Simulation summary

PBE gives a two-dimensional (2D) nanosheet of ZrSnSe2Te2 an average DOS within approximately ±0.2 eV of the Fermi level of 0.270 states/eV per atom. r2SCAN+D3(BJ) predicts that ordered Ge0.5Si0.5O2 [C2] (remark: doubtful) has a reciprocal of the direction-averaged inverse hole effective mass of 3.451 m₀. HSE06@PBE predicts that ordered Ge0.5Si0.5C [P-4m2] ((001) in-plane biaxial strain of -2.25%, no out-of-plane cell relaxation) has a calculated E_gap of 2.23 eV. PET-OMAD-S (machine-learned potential) predicts that MgSnN2 [R3m] (at 2.5 GPa) (remark: without LO-TO splitting) has a highest phonon wavenumber at q = 0 (without LO–TO splitting) of 673 cm⁻¹. TPSS gives ZrSc2BaS4 [C2/m] an average DOS within approximately ±0.2 eV of the Fermi level of 0.395 states/eV per atom. PBE gives HgZnSSe [R3m] (-1.2% uniaxial strain along [0001]) a strain energy E_s of 0.918 meV per atom and a uniaxial stress (tension positive) of -0.884 GPa. vdW-DF-cx predicts that SnSeTe [P63mc] has an E_f of -0.12 eV per atom. PET-OMAD-S (machine-learned potential) predicts that ScBN2 [P3m1] (remark: doubtful: the cell is unstable against strain in DFT) has a stiffness matrix element C11 of -777.4 GPa, a stiffness matrix element C12 of 1078 GPa, a stiffness matrix element C13 of 147.1 GPa, a stiffness matrix element C33 of 365.3 GPa and a stiffness matrix element C44 of -419.2 GPa. LDA gives Ti3Sr2BaO9 [P-3m1] a calculated E_gap of 1.75 eV. PBEsol predicts that Al4ZnMnTe8 [C2] ((001) in-plane biaxial strain of +1%, no out-of-plane cell relaxation) has a largest local magnetic moment (spin contribution) of 4.112 μB, a strain energy E_s of 1.412 meV per atom and a ⟨σ_∥⟩ (tension positive) of 0.735 GPa. r²SCAN predicts that SrSe [Fm-3m] (+2.4% shear strain between [001] and [110]) has a reciprocal of the direction-averaged inverse hole effective mass of 0.471 m₀, a strain energy E_s of 1.351 meV per atom and a shearing stress (τ) of 0.555 GPa. PBEsol predicts that cadmium indate [Imma] has a V/N of 13.8 Å3/atom. In the lab, CdIn2O4 (Fd-3m) shows a volume of 13.75 Å³/atom (diffraction). PBE predicts that zincblende aluminum nitride has a low-frequency dielectric constant of 8.7. In experiments on AlN (F-43m), the static permittivity is 8.07 (film, from the ellipsometric dielectric function). LAK gives Al2YLaO6 [R32] ((0001) in-plane biaxial strain of -1%) a calculated lowest direct bandgap of 5.213 eV. PBEsol predicts that strontium hafnate [R3m] (under 5 GPa) (remark: without LO-TO splitting) has a highest phonon wavenumber at q = 0 (without LO–TO splitting) of 637 cm⁻¹. PBEsol predicts that Mg2Pb [Fm-3m] (+1.5% uniaxial strain along [001]) has an average DOS within approximately ±0.2 eV of the Fermi level of 0.103 states/eV per atom, a strain energy E_s of 0.837 meV per atom and a uniaxial stress (tension positive) of 0.721 GPa.